compound & space group & system & measured & functional & remark & result \\
\hline
rhombohedral perovskite CsGeBr3 & - & at the r2SCAN+rVV10 geometry & - & PBE0 & - & calculated direct gap Eg^dir 2.11 eV \\
Mg2Cu & No. 70 & - & volume 18.22 Å³/atom (diffraction) & PET-OMat (a learned potential that was trained on PBE), at its own relaxed structure and not DFT's & - & volume 18.0 Å3/atom \\
GdAgGe & No. 189 & - & a = 7.154, c = 4.237 Å (single crystal, single-crystal X-ray diffraction) & LAK & - & length of lattice vector a 7.330 angstrom; cell length c 4.309 angstrom \\
brucite Mg(OH)2 & P-3m1 & - & - & HSE06+D3 & the highest of several in any direction & zone-centre longitudinal optic mode frequency 3924 cm^-1 \\